Simulation summary

| Formula | Symmetry | Case | Functional | Result | measured |
|---|---|---|---|---|---|
| ζ-Fe2N-type W2C | - | uniaxial [001] strain of -1.6% | PBEsol | lattice constant a 4.749 Å; lattice constant b 6.057 Å; lattice constant c 5.100 Å; density 17.19 g/cm³; mean distance to the nearest neighbour 2.084 Å; shortest distance from C to its first shell of neighbours 2.084 Å | W2C (Pbcn): a = 4.719, b = 6.017, c = 5.181 Å (single crystal, single-crystal X-ray diffraction, on the paper's own axes); unstrained W2C (phase not stated): density = 17.2 g/cm³ (298 K) |
| IrRuTi2O8 | Cmm2, No. 35 | uniaxial [010] strain of -1% | PBE | lattice constant a 6.575 Å; lattice constant b 6.525 Å; lattice constant c 6.010 Å; density 6.659 g/cm³; mean distance to the nearest neighbour 1.949 Å; shortest distance from Ti to its first shell of neighbours 1.927 Å | - |
| GeSb2Se4 | - | isolated sheet | rev-vdW-DF2 | lattice constant a 3.988 Å; mean distance to the nearest neighbour 2.784 Å; height between the outermost atoms 10.53 Å; shortest distance from Sb to its first shell of neighbours 2.796 Å; longest distance from Sb to its first shell of neighbours 2.999 Å | - |
| Ni2FeMn | P4/mmm, No. 123 | - | PBEsol | lattice constant a 3.501 Å; lattice constant c 3.537 Å; density 8.738 g/cm³; mean distance to the nearest neighbour 2.476 Å; shortest distance from Mn to its first shell of neighbours 2.476 Å; longest distance from Mn to its first shell of neighbours 2.488 Å | - |